DFT results

## C49 TiSi2 (Cmcm)
r²SCAN+rVV10 results
remark: doubtful: it includes the strain energy of another functional's geometry
enthalpy of formation: -0.57 eV atom⁻¹
lab value: TiSi2 (Fddd): formation enthalpy -160 kJ/mol (mass spectrometry)

## TiSiO4 (Cmmm)
PBE results
enthalpy of formation: -2.76 eV atom⁻¹

## IrCo2Ag (Pmmm)
PBEsol results
enthalpy of formation: 0.29 eV atom⁻¹

## LaRu3SiGe (P6_3/mmc)
optB88-vdW results
remark: doubtful: it includes the strain energy of another functional's geometry
enthalpy of formation: -0.39 eV atom⁻¹

## WVSe2S2, sheet
PET-OMat-S (machine-learned potential) results
enthalpy of formation: -0.76 eV atom⁻¹

## ordered Sn0.125Si0.375Ge0.5 (I-42m)
r2SCAN results
enthalpy of formation: 0.04 eV atom⁻¹

## ordered TaSe1.25S0.75, 2D sheet
PBEsol results
enthalpy of formation: -0.92 eV atom⁻¹

## Ta3Nb3CN5 (P4mm)
PET-OMat-S (machine-learned potential) results
enthalpy of formation: -0.92 eV atom⁻¹

## In6P5As (C222)
r2SCAN results
remark: doubtful: it includes the strain energy of another functional's geometry
enthalpy of formation: -0.37 eV atom⁻¹

## ordered InP0.75As0.25 (I2_12_12_1)
r²SCAN+D3(BJ) results
remark: doubtful: it includes the strain energy of another functional's geometry
enthalpy of formation: -0.35 eV atom⁻¹

## chalcopyrite NaPN2
PBEsol results
enthalpy of formation: -0.75 eV atom⁻¹

## Au5CuSn6 (P-3m1)
PET-OMAD-S (machine-learned potential) results
enthalpy of formation: -0.19 eV atom⁻¹

## NiAs-type SnCu
r2SCAN results
remark: doubtful: it includes the strain energy of another functional's geometry
enthalpy of formation: 0.01 eV atom⁻¹

## HfSSe (C2/m), 2D sheet, 1-layer-thick film
PET-MAD-S 1.6+D3(BJ) (machine-learned potential) results
enthalpy of formation: -1.64 eV atom⁻¹

## ordered In2S2.5Se0.5 (C2)
SevenNet-l3i5 (machine-learned potential) results
enthalpy of formation: -0.50 eV atom⁻¹

## In3GaAl2P6 (P1)
PBE results
enthalpy of formation: -0.39 eV atom⁻¹

## ordered Hf0.5Ti0.5Te5 (Amm2)
PET-OMat-S (machine-learned potential) results
remark: doubtful: it includes the strain energy of another functional's geometry
enthalpy of formation: -0.39 eV atom⁻¹

## Sb2Ge3O9 (P63/m)
PBEsol+D3(BJ) results
remark: doubtful: it includes the strain energy of another functional's geometry
enthalpy of formation: -1.56 eV atom⁻¹

## HfTaSe4 (P2/m), 2D sheet, 1-layer-thick film
SevenNet-l3i5 (machine-learned potential) results
remark: doubtful: it includes the strain energy of another functional's geometry
enthalpy of formation: -1.04 eV atom⁻¹

## ordered CdS0.25Se0.25Te0.5 (R3m)
PBEsol results
enthalpy of formation: -0.45 eV atom⁻¹

## ordered Ga0.6Al0.4P0.4As0.6 (R3m)
PET-OMat-S (machine-learned potential) results
enthalpy of formation: -0.44 eV atom⁻¹

## ordered Hf0.75Ti0.25 (Imm2)
PBEsol results
enthalpy of formation: 0.03 eV atom⁻¹

## NbMoAs2 (P2_1/m)
PW91 results
remark: doubtful: it includes the strain energy of another functional's geometry
enthalpy of formation: -0.43 eV atom⁻¹

## Ga3As2Bi (I-4m2)
r2SCAN results
remark: doubtful: it includes the strain energy of another functional's geometry
enthalpy of formation: -0.25 eV atom⁻¹

## ordered Al0.5In0.5As0.25Sb0.75 (Cmm2)
PBE results
remark: doubtful: it includes the strain energy of another functional's geometry
enthalpy of formation: -0.17 eV atom⁻¹

## Ge2Sc2SeTe4 (Cm)
PET-OMat-S (machine-learned potential) results
enthalpy of formation: -0.74 eV atom⁻¹

## Sc6In2CN (Fm-3m)
PBE results
enthalpy of formation: -0.92 eV atom⁻¹

## CuInSSe (P3m1)
PET-MAD-S 1.6 (machine-learned potential) results
enthalpy of formation: -0.52 eV atom⁻¹

## FeCoB2 (Pmn2_1)
PBE results
remark: doubtful: it includes the strain energy of another functional's geometry
enthalpy of formation: -0.36 eV atom⁻¹

## HfVN2 (P-6m2)
MACE-MPA-0 (machine-learned potential) results
enthalpy of formation: -1.33 eV atom⁻¹

## ordered Ba0.5Sr0.5TiO3 (R3m)
WC results
enthalpy of formation: -3.21 eV atom⁻¹

## In9Al2GaN12 (P31m)
PBEsol results
enthalpy of formation: -0.26 eV atom⁻¹